orthorhombic ordered TiGa0.5Al0.5 [Pmmm], +1% equibiaxial strain in (001)
functional: PET-OMAD-S (machine-learned potential)
mean atomic volume: 15.6 Å3/atom

tetragonal RuCoAl2 [P4/mmm], -1.6% equibiaxial strain in (001)
functional: GGA-PBEsol
mean atomic volume: 12.1 Å3/atom

Ta7Co6 μ phase
functional: MACE-MPA-0 (machine-learned potential)
mean atomic volume: 14.4 Å3/atom

NaCl
functional: r2SCAN+D3(BJ)-ATM
mean atomic volume: 21.6 Å3/atom
measured: volume = 22.43 Å³/atom (diffraction)

rhombohedral BaAl2PbO6 [R32]
functional: GGA-PBE
mean atomic volume: 11.7 Å3/atom

monoclinic Mg3Al2N4 [C2/c], -1.5% equibiaxial strain in (010)
functional: PET-MAD-S 1.6 (machine-learned potential)
mean atomic volume: 10.7 Å3/atom

tetragonal ordered Sn0.125Si0.375Ge0.5 [P-4m2], ε_[001] = +0.8%, uniaxial
functional: PET-MAD-S 1.6 (machine-learned potential)
mean atomic volume: 23.2 Å3/atom

rutile-type PdF2 [P42/mnm]
functional: GGA-PBE
mean atomic volume: 14.1 Å3/atom
measured: volume = 13.87 Å³/atom (diffraction)

Sn3SiO8 [Immm]
functional: MACE-MPA-0 (machine-learned potential)
mean atomic volume: 11.4 Å3/atom

hexagonal TaWN2 [P-6m2]
functional: GGA-PBEsol
mean atomic volume: 10.4 Å3/atom

trigonal CsRbSnF6 [P-3m1], ordering with P-3m1 symmetry, 0% of pairs unlike
functional: GGA-PBEsol
mean atomic volume: 18.0 Å3/atom

orthorhombic ordered Nb0.5Ta0.5N [Imm2]
functional: PET-MAD-S 1.6 (machine-learned potential)
mean atomic volume: 10.8 Å3/atom

orthorhombic BaPb2Sb2 [Cmc21]
functional: PBE+D3
remark: doubtful: it relaxed to a cell whose proportions differ from the given one's by over 8%
mean atomic volume: 37.1 Å3/atom

trigonal Al4ZrC4 [P-3m1], external pressure of 12 GPa
functional: MACE-MPA-0 (machine-learned potential)
mean atomic volume: 11.3 Å3/atom

TiF2Br2 [Cmmm], +0.8% biaxial strain in the (010) plane
functional: PBE+D3(BJ)
mean atomic volume: 24.9 Å3/atom

hexagonal LiCaP [P-62m], +2% equibiaxial strain in (0001)
functional: AM05
mean atomic volume: 19.6 Å3/atom